[HSE06] ordered InBr0.25Cl0.75 [#8]: calculated electronic band gap = 1.95 eV
[LDA] NaBeAs [#187]: calculated electronic band gap = 0.46 eV
[HSE06] thortveitite-type In2Ge2O7 [#12]: calculated electronic band gap = 3.89 eV; vs experimental value: band gap = 4.43 eV
[WC] Ga2BAs3 [I-4m2], -1.5% biaxial strain in the (001) plane: calculated electronic band gap = 0.72 eV
[vdW-DF3-opt2] Cu6Se3S [R3]: calculated electronic band gap = 0.00 eV
[HSE06] CoNiAgIr [#25], -1% uniaxial strain along [010]: calculated electronic band gap = 0.00 eV
[HSE06+D3(BJ)] IBr [#14], at 3 GPa: calculated electronic band gap = 2.42 eV
[HSE06] Rb3ClBr2 [#164]: calculated electronic band gap = 5.51 eV
[PBEsol] Cu2Ag2SnSb [#99]: calculated electronic band gap = 0.00 eV
[PBEsol] SrPdPt2O6 [#65], +3% biaxial strain in the (100) plane: calculated electronic band gap = 0.00 eV
[HSE06] BaAgSeF [P4/nmm], +3% uniaxial strain along [100], other dimensions held: calculated electronic band gap = 2.09 eV
[HSE06] Cu2ZnI4 [#121]: calculated electronic band gap = 3.09 eV; vs experimental value: Cu2ZnI4 (I-42m): band gap = 3.1 eV (film, optical absorption)
[PBE0] stannite Cu2HgGeS4 [I-42m], -1% biaxial strain in the (110) plane: calculated electronic band gap = 1.77 eV; vs experimental value: unstrained Cu2HgGeS4 (high-temperature orthorhombic, Pmn21): band gap = 1.6 eV
[HSE06] ScZrRuRh [#99]: calculated electronic band gap = 0.00 eV
[r2SCAN] MgHfIr2 [#225], on the lattice of MgTiIr2: calculated electronic band gap = 0.00 eV
[GW (G₀W₀@PBEsol)] Mg3Zn2O5 [I4/mmm], at 12 GPa: calculated electronic band gap = 4.55 eV
[HISS] CaZnGa2Al [#119], -1.5% biaxial strain in the (001) plane: calculated electronic band gap = 0.00 eV
[N12] GaAl2N2P [P21]: calculated electronic band gap = 2.82 eV
[HSE06] Ca2C3 [C2/m]: calculated electronic band gap = 1.79 eV
[PBEsol+SOC] ErFe2Si2 [#139], +1% biaxial strain in the (001) plane: calculated electronic band gap = 0.00 eV
[HSE06] NaYSeTe [#24]: calculated electronic band gap = 2.74 eV
[WC] Ag2CaCl4 [C2/m]: calculated electronic band gap = 2.32 eV
[HSE06] CdSiF6 [#148]: calculated electronic band gap = 7.48 eV
[HSE06+D3] LaFBrI [#160]: calculated electronic band gap = 4.09 eV